DFT results

chalcopyrite silver aluminium diselenide by LDA → cell volume per atom 23 Å³/atom [measured: volume = 23.83 Å³/atom (diffraction)]
lithium niobite (LiNbO₂), -2% strain applied along the [112̄0] axis by MS0 → cell volume per atom 9 Å³/atom [measured: unstrained LiNbO2 (P63/mmc): volume = 9.66 Å³/atom (diffraction)]
MgSe in P42/mnm, +0.8% biaxial strain in the (100) plane by PBEsol+D4 → theoretical direct gap E_g,dir 2.475 eV [measured: unstrained MgSe (zinc blende, F-43m): band gap = 4.05 eV (300 K)]
rhombohedral sodium ruthenium fluoride NaRuF₆ in R3̄ by AM05 → theoretical energy gap 1.0 eV
orthorhombic Mn-Fe-Sn compound Mn₂FeSn₃ in Cmmm by HSE06 → net spin moment 1.7 μB/atom
monoclinic Cd1 Hg1 Pb2 S3 Se1 in Pm by r2SCAN → m_e* 0.49 m_0
tetragonal barium rhodium gallium arsenide BaRh₂GaAs in I4mm by PBEsol → DOS within ~0.2 eV of E_F 0.303 states/eV per atom, Hill shear modulus 44.45 GPa, isotropic Young's modulus in the Voigt–Reuss–Hill (VRH) scheme 110.5 GPa, C11 157.6 GPa, C12 64.73 GPa, C13 50.34 GPa
rhombohedral barium orthovanadate in R3̄m, -1.5% biaxial strain in (0001), no Poisson relaxation by HSE06 → theoretical energy gap 5.5 eV [measured: unstrained Ba3V2O8 (R-3m): optical gap = 3.57 eV (powder, diffuse reflectance edge)]